First-principles data

We ran optB86b-vdW+U on ZnSn2O3 (P21/m) and found that its calculated energy gap is 0.83 eV.

When a sheet of PtSnS4 (P2/m) (2 layers thick) is calculated with HSE06@PBE, the calculated energy gap is 2.07 eV.

We ran B3LYP on Li8PNH2 (I-4) and found that its calculated energy gap is 2.93 eV.

When BaPSe3 (P21/c) is calculated with HSE06, the calculated energy gap is 3.10 eV.

When a sheet of Sb4Se3Te3 (C2/m) (2 layers) is calculated with HSE06, the calculated energy gap is 0.53 eV. When bulk Sb2Se1.5Te1.5 (alloy) is measured, the optical gap is 0.09 eV (optical properties).

When a sheet of Sb2S3 (C2/m) (1 monolayer) is calculated with r²SCAN, the calculated energy gap is 1.58 eV. Experiment gives bulk Sb2S3 (orthorhombic stibnite, Pnma) a band gap of 1.7 eV (single crystal, optical absorption).

We ran SCAN on the (110) surface plane of ordered Rb0.5Na0.5Cl0.5I0.5 (P4mm) (film thickness 6.5 Å) and found that its calculated energy gap is 4.72 eV.

When ordered BaZr0.5Ti0.5O3 (Fm-3m) is calculated with LDA, the calculated energy gap is 2.32 eV. In the lab, BaZr0.5Ti0.5O3 (alloy, Pm-3m) shows a band gap of 3.3 eV (diffuse reflectance).

We ran HSE06@PBE on ordered Sn0.5Si0.5O2 (C2221) and found that its calculated energy gap is 4.87 eV.

When cubic TiBaO3 is calculated with GGA-PBE, the calculated energy gap is 1.83 eV. Measurements on it find a band gap of 3.41 eV (thermal gap from high-temperature equilibrium conductivity (above 600 C), conductivity minimum vs PO2).

When the (100) surface of InGaP2 (Pmn21) (4.0 Å film) is calculated with PBE+D3(BJ), the calculated energy gap is 1.84 eV. When InGaP2 (phase not stated) is measured, the band gap is 1.83 eV (p-type).

When the (010) surface plane of Bi3Al2Ga (Imm2) (film thickness 13.5 Å) is calculated with GGA-PBEsol (remark: doubtful: the gap is so narrow that the bands may be crossed or inverted), the calculated energy gap is 0.11 eV.

When TiVS4 (P2/m) is calculated with PBE+D3(BJ), the calculated energy gap is 0.00 eV.

When the (11-20) surface plane of Ag2BaS2 (P-3m1) (film thickness 6.6 Å) is calculated with HSE06@PBE, the calculated energy gap is 2.14 eV.

We ran HSE06@PBE on ordered Cd0.25Mg0.75Se0.25S0.75 (Pmm2) and found that its calculated energy gap is 2.99 eV.

We ran LDA on the (001) surface of alpha-cristobalite SiO2 (P43212) (5.2 Å film) and found that its calculated energy gap is 3.33 eV. Measurements on bulk SiO2 (phase not stated) find a band gap of 9.1 eV (298 K).

When the (100) surface plane of CdMg5O6 (C2/m) (film thickness 13.9 Å) is calculated with GGA-PBE, the calculated energy gap is 1.06 eV.

When ordered K0.5Na0.5I (R-3m) is calculated with HSEsol, the calculated energy gap is 4.73 eV.

When a sheet of H2P2ZrO6 (P-3m1) (1 monolayer) is calculated with HSE06@PBE, the calculated energy gap is 6.42 eV.

When the (11-20) surface plane of Cd2BaCTe (P3m1) (film thickness 8.8 Å) is calculated with HSE06, the calculated energy gap is 1.20 eV.

When the (100) surface plane of Sn2Ni3 (Pnma) (film thickness 10.6 Å) is calculated with GGA-PBEsol, the calculated energy gap is 0.00 eV.

When 2H-GaCuO2 (P63/mmc) is calculated with PBE+D3(BJ), the calculated energy gap is 0.81 eV. Measurements on GaCuO2 (Pna21) find a band gap of 1.47 eV (powder, diffuse reflectance absorption edge).

When ordered Ga0.75Al0.25As (Cm) is calculated with PBE0@PBE, the calculated energy gap is 2.18 eV. As measured, Ga0.75Al0.25As (alloy, F-43m) has a band gap of 1.81 eV (film, 300 K, direct, reflectivity).

We ran GGA-PBE on the (110) surface plane of β-CsCl (film thickness 14.6 Å) and found that its calculated energy gap is 4.32 eV. When bulk CsCl (CsCl type, Pm-3m) is measured, the band gap is 8.3 eV (mostly low-temperature values).

When the (11-20) surface plane of ordered Hf0.5Zr0.5C (R-3m) (film thickness 6.6 Å) is calculated with GGA-PBE, the calculated energy gap is 0.00 eV.

When the (110) surface of KI (Pm-3m) (6.1 Å film) is calculated with PBEsol+D3, the calculated energy gap is 3.07 eV. Measurements on bulk KI (rocksalt, Fm-3m) find a band gap of 6.3 eV (80 K, direct, Γ15(3/2)-Γ1 interband threshold, optical absorption).

When PbAg2GeS4 (Aem2) is calculated with r²SCAN, the calculated energy gap is 0.00 eV. As measured, PbAg2GeS4 (orthorhombic, Ama2) has a band gap of 1.68 eV.

We ran HSEsol on the (001) surface plane of ordered Hf0.5Ti0.5O2 (P2/c) (film thickness 7.7 Å) and found that its calculated energy gap is 3.88 eV. Experiment gives Hf0.5Ti0.5O2 (orthorhombic, Pbcn) an optical gap of 3.42 eV (nanostructure, nanocrystalline sputtered film, allowed indirect transition, optical transmission).

When the (110) surface plane of Ca2SrF6 (Immm) (film thickness 6.5 Å) is calculated with HSE06@PBE, the calculated energy gap is 8.41 eV.

When the (110) surface plane of Ni2FeMn (P4/mmm) (film thickness 3.7 Å) is calculated with GGA-PBE, the calculated energy gap is 0.00 eV.

We ran PBE0@PBE on the (001) surface plane of anosovite-type Ta3N5 (film thickness 15.5 Å) and found that its calculated energy gap is 3.04 eV.

When a sheet of ordered Sn0.5Ge0.5Bi2Se4 (Cm) (1 monolayer) is calculated with HSEsol, the calculated energy gap is 0.23 eV.